Computed values

Compound  Space group  Case  Method  Remark  Result  experiment
Al₃PSb₂  Pmm2, No. 25  -  DFT (PBEsol)  -  frequency of the lowest Γ-point optical mode (negative values denote imaginary frequencies) 50.25 cm^-1; κ_l,avg (300 K) 18.47 W/(m·K); isotopically pure lattice thermal conductivity κ_pure at 300 K, averaged over x, y and z 18.73 W/(m·K)  -
Ag2In  C2/c  -  BLYP  doubtful: it includes the strain energy of another functional's geometry  E_f 0.1 eV/atom  -
MnPt₅  Cmmm, No. 65  (010)-plane biaxial strain: +2%  DFT (PBEsol)  -  average volume per atom 15 Å³/atom  -
Ba₃CaSe₄  P4/mmm, No. 123  -3% [110] uniaxial strain  DFT (r2SCAN)  without LO-TO splitting  ω_max(Γ) 188 cm^-1  -
Ba₂SrNSb  P4/mmm, No. 123  -  AM05  -  arithmetic mean of the Voigt and Reuss shear moduli 29.75 GPa; isotropic Young's modulus in the Voigt–Reuss–Hill (VRH) scheme 72.07 GPa; C11 79.16 GPa; C12 21.09 GPa; C13 21.36 GPa; C33 88.82 GPa  -
CsNaPdH₂  I4mm, No. 107  -  DFT (PBEsol)  -  E_f -0.2 eV/atom  -
NbMo₅  Cmmm, No. 65  -  DFT (r2SCAN)  -  DOS within ~0.2 eV of E_F 0.494 states/eV per atom; ħω_p (directional average) 7.496 eV; product of resistivity and electron mean free path, averaged over directions 7.696 10⁻¹⁶ Ω m²  -
Ga₃SnCN₃  Pm, No. 6  -  mBEEF  -  E_f -0.2 eV/atom  -
Fe₂RuCo₃Ga₆  C2/m, No. 12  -  DFT (r2SCAN)  doubtful: two programs disagree under PBEsol  spin polarization around the Fermi energy -15.99 %  -
MgGeN₂  R-3m, No. 166  -  DFT (LDA)  -  average volume per atom 9 Å³/atom  -
beta-GaN  -  -2.4% biaxial strain in (001), no Poisson relaxation  hybrid DFT (HSE06)  -  calculated minimum direct band gap 3.325 eV  unstrained GaN (zincblende, F-43m): band gap 3.3 eV (0 K)
Cs₂ThBr₅I  I4mm, No. 107  -1.6% [100] uniaxial strain  DFT (PBEsol)  without LO-TO splitting  ω_max(Γ) 191 cm^-1  -
BeHF  I2₁2₁2₁, No. 24  (100)-plane biaxial strain: -3%  DFT (r2SCAN)  without LO-TO splitting  ω_max(Γ) 2053 cm^-1  -
GaAlB₂N₄  Pm, No. 6  -  SevenNet-0 (machine-learned potential)  -  bulk modulus B 257 GPa  -
VIr2Zn  P4/mmm  -2% biaxial strain in the (001) plane  DFT (PBEsol)  -  average volume per atom 13 Å³/atom  -
WMoRhAg  Pmmm  -  DFT (PBEsol)  -  bulk modulus B 260 GPa  -
Pd₃PtSn₄  Pm, No. 6  -  DFT (r2SCAN)  -  frequency of the lowest Γ-point optical mode (negative values denote imaginary frequencies) 59.75 cm^-1  -
Ga₂Al₂As₃Sb  C2, No. 5  (001)-plane biaxial strain: -3%  DFT (r2SCAN)  -  total energy per atom referenced to zero strain 18.87 meV atom⁻¹; mean in-plane normal stress in the tension-positive convention -4.263 GPa  -
La₂Cu₂GeAl  P-6m2, No. 187  in the unit cell of La₂Cu₂GeSn  DFT (PBEsol)  -  ρλ along the c-axis 20.16 10⁻¹⁶ Ω m²  -
ZnSiN₂  P3m1, No. 156  -  DFT (PBEsol)  -  orientationally averaged effective hole mass (harmonic average) 0.635 mₑ; arithmetic mean of the Voigt and Reuss shear moduli 94.91 GPa; isotropic Young's modulus in the Voigt–Reuss–Hill (VRH) scheme 243.2 GPa; C11 321.4 GPa; C12 126.5 GPa  -
ZnWO4  P2/c  -  DFT (PBEsol)  -  frequency of the lowest Γ-point optical mode (negative values denote imaginary frequencies) 87.32 cm^-1  -
Fe3MoAl2  P3m1  -  DFT (r2SCAN)  -  DOS within ~0.4 eV of E_F 0.615 states/eV per atom; spin polarization around the Fermi energy 17.66 %; ω_max(Γ) of the simulation cell 417.7 cm^-1; maximum atom-resolved spin moment 2.703 Bohr magnetons; enthalpy of mixing ΔH_mix from the P-3m1 end members Fe₂Al and Mo₂Al 125.3 meV atom⁻¹  -
HfZr₃B₄  Cm, No. 8  -  hybrid DFT (HSE06)  -  DOS within ~0.2 eV of E_F 0.396 states/eV per atom  -
NbRh3  Pm-3m  -  HISS  -  average volume per atom 14 Å³/atom  volume 14.34 Å³/atom (diffraction)
NaCd2GaS4  I-42m  -  r2SCAN+D3(BJ)  -  E_f -1.0 eV/atom  -
Fe3Pt6MnNi2  C2/m  -  DFT (PBEsol)  not the ground state  enthalpy of mixing ΔH_mix from the Cmmm end members FePt₂Ni and FePt₂Mn -22.92 meV atom⁻¹; ν_H 0.307; longitudinal sound velocity v_l (polycrystalline) 4.835 km/s; shear sound speed (polycrystalline) 2.552 km/s; elastic-constant Debye temperature T_D 357.9 K  -
LuFClI  R3m, No. 160  -  SevenNet-l3i5+D3(BJ) (machine-learned potential)  -  average volume per atom 23 Å³/atom  -
Ba3SrNb2O9  P-3m1  +1% uniaxial strain along [11-20]  DFT (r2SCAN)  -  lattice parameter along the a axis 5.965 Å; c 7.604 Å; ρ 5.843 g/cm³; mean NN distance 2.172 Å; min. Sr–1NN distance 2.387 Å; distance from Sr to its farthest first-shell neighbor 2.398 Å  -
Ag₂Au₃Zn  P4/mmm, No. 123  in the unit cell of Ag₂Pd₃Zn  r2SCAN+rVV10  -  DOS within ~0.2 eV of E_F 0.261 states/eV per atom  -
CuGaSnTe₄  I-4, No. 82  -  hybrid DFT (HSE06)  -  frequency of the lowest Γ-point optical mode (negative values denote imaginary frequencies) 53.59 cm^-1  -
BaAg2GeSSe3  P1  +1% uniaxial strain along [100]  DFT (PBEsol)  -  frequency of the lowest Γ-point optical mode (negative values denote imaginary frequencies) 30.48 cm^-1  -
AgHg2GaSe2S2  Fmm2  -  DFT (r2SCAN)  -  electron band mass 0.05 mₑ  -